Calculated properties

Task: estimate the HSE12s result for PtTa5 (space group Cmmm, orthorhombic).
Answer: D(E) averaged from about 0.2 eV below to about 0.2 eV above EF 0.644 states/eV per atom, GH 69.50 GPa, isotropic Young's modulus in the Voigt–Reuss–Hill (VRH) scheme 189.3 GPa, Hill-averaged Poisson ratio 0.362, polycrystalline longitudinal elastic wave velocity vl 4.277 km s⁻¹ and isotropic aggregate VS 1.991 km s⁻¹

Q: What does PET-OMAD-S (machine-learned potential) give for HfIrNbTa (space group F-43m, cubic)?
A: The volume is 17 Å³/atom.

Q: What does r2SCAN meta-GGA give for Rb2MnCl4 (rubidium tetrachloromanganate(II)) (space group I4/mmm, tetragonal)?
A: The calculated band-gap energy is 3.6 eV.

Q: What does r2SCAN meta-GGA give for ordered In0.75Al0.25P (space group I-42m, tetragonal)?
A: The a is 5.796 angstrom, the c lattice constant is 11.57 angstrom, the density ρ is 4.232 g/cc, the average nearest-neighbor distance ⟨dNN⟩ is 2.445 angstrom and the average distance from In to its 4 nearest neighbors is 2.554 angstrom.

Task: estimate the DFT (PBEsol) result for Hf3Si2 (space group P4/mbm, tetragonal).
Answer: volume 18 Å³/atom

Q: What does r2SCAN meta-GGA give for ordered Mg0.5Hg0.5Te (space group P-4m2, tetragonal) (remark: doubtful: two programs disagree under PBEsol)?
A: The mean linear thermal expansivity at 300 K is 5.974 10⁻⁶/K.

Task: estimate the HSE06 hybrid DFT result for AlCuO6Sn2 (space group R3, rhombohedral) (remark: doubtful).
Answer: calculated minimum direct energy gap 1.116 eV

Task: estimate the MS0 result for diamond (carbon) (+2.4% uniaxial strain along [111], other dimensions held).
Answer: strain energy per atom 11.91 meV per atom and longitudinal stress in uniaxial tension (+) or compression (−) 28.33 GPa

Task: estimate the r2SCAN meta-GGA result for FeSi-type RuSi (space group P213) (+0.5% uniaxial strain along [110]).
Answer: calculated minimum direct energy gap 0.420 eV
Experiment gives unstrained RuSi (P213) a band gap of 0.26 eV (electrical transport).

Task: estimate the DFT (PBEsol) result for In3LiSc3Si2 (space group P-62m, hexagonal).
Answer: volume 19 Å³/atom

Q: What does HSE06 hybrid DFT give for CdO6SnZn3 (space group R3m, rhombohedral)?
A: The calculated minimum direct energy gap is 1.477 eV and the hole conductivity effective mass (directional harmonic mean) is 0.801 m_e.

Task: estimate the DFT-LDA result for In5AlSb4As2 (space group P3m1).
Answer: calculated band-gap energy 0.0 eV

Task: estimate the r2SCAN meta-GGA result for LaAuO (space group P4/nmm).
Answer: calculated minimum direct energy gap 0.987 eV

Task: estimate the SevenNet-l3i5 (machine-learned potential) result for Ni3W (space group I4/mmm, tetragonal).
Answer: elastic stiffness coefficient c44 121.2 GPa, Hill-averaged Poisson ratio 0.365, polycrystalline longitudinal elastic wave velocity vl 5.349 km s⁻¹, isotropic aggregate VS 2.470 km s⁻¹ and elastic Debye temperature θD 361.9 K

Task: estimate the HSE06 hybrid DFT result for VIr3 (space group Pm-3m) (+3% uniaxial strain along [001]).
Answer: wavenumber of the lowest-lying optical phonon at the Brillouin zone centre (negative if imaginary) 75.42 1/cm

Q: What does PET-OMAD-S (machine-learned potential) give for C2TaV2 (space group R-3m, rhombohedral)?
A: The formation energy per atom is -0.6 eV per atom.

Q: What does r2SCAN+rVV10 give for RhPt2Sn (space group P4/mmm)?
A: The formation energy per atom is -0.4 eV per atom.

Task: estimate the HSE06 hybrid DFT result for ordered Ba0.25Ca0.75Se (space group P6_3/mmc, hexagonal).
Answer: calculated minimum direct energy gap 3.531 eV

Q: What does r2SCAN meta-GGA give for HfPd2Pt (space group P4/mmm, tetragonal)?
A: The D(E) averaged from about 0.2 eV below to about 0.2 eV above EF is 0.170 states/eV per atom, the ⟨vF⟩ is 3.707 10⁵ m/s, the direction-averaged Drude plasma frequency is 2.526 eV, the in-plane Drude plasma frequency is 2.512 eV, the bare c-axis plasma frequency ωp,c is 2.552 eV and the ρ0λ averaged over transport directions is 58.63 10⁻¹⁶ Ω m².

Task: estimate the r2SCAN+D4 result for BeHgMg2S3Te3Zn2 (space group P1, triclinic) (remark: doubtful: it includes the strain energy of another functional's geometry).
Answer: energy relative to the composition-weighted average of Mg2BeHgZn2Te6 and Mg2BeHgZn2S6 in their C2 forms 39.97 meV per atom

Task: estimate the DFT (PBEsol) result for BrCl2K (space group R-3m, rhombohedral).
Answer: CBM effective mass 1.01 m_e

Q: What does rVV10 give for Be2F3I (space group Cm)?
A: The formation energy per atom is -2.6 eV per atom.

Q: What does DFT (PBEsol) give for Pb5S4Te (space group R-3m) (+1% biaxial strain in the (11-20) plane)?
A: The strain energy per atom is 1.712 meV per atom and the half-trace of the in-plane stress tensor (compression negative) is 0.997 GPa.

Q: What does DFT (PBEsol) give for As3BiTl4 (space group Amm2, orthorhombic)?
A: The elastic Debye temperature θD is 136.1 K.

Task: estimate the PET-MAD-S 1.6 (machine-learned potential) result for AuTiZr2 (space group P4_2/mmc, tetragonal).
Answer: bulk modulus K 114 GPa

Task: estimate the DFT-LDA result for Co3Ga2Ge (space group Cmmm, orthorhombic) (+2.4% shear strain between [100] and [001]).
Answer: total magnetic moment per atom 0.2 μ_B/atom

Q: What does HSE06 hybrid DFT give for NbTa2 (space group I4/mmm, tetragonal)?
A: The calculated band-gap energy is 0.0 eV.

Q: What does DFT (PBEsol) give for Sc2Au3Ag (space group P4mm)?
A: The volume is 18 Å³/atom.

Q: What does HSE12 give for Ag2BaS4V (space group I222, orthorhombic)?
A: The total magnetic moment per atom is 0.1 μ_B/atom.

Task: estimate the r2SCAN meta-GGA result for CsGaSe2 (space group C2/c, monoclinic) (at 1 GPa).
Answer: volume 33 Å³/atom

Task: estimate the PET-OMAD-S (machine-learned potential) result for galena (lead sulfide) (space group Fm-3m, cubic) (+1% biaxial strain in the (111) plane).
Answer: strain energy per atom 0.936 meV per atom and half-trace of the in-plane stress tensor (compression negative) 0.573 GPa

Task: estimate the DFT-LDA result for HfSi4Ta6Ti (space group Amm2, orthorhombic).
Answer: volume 16 Å³/atom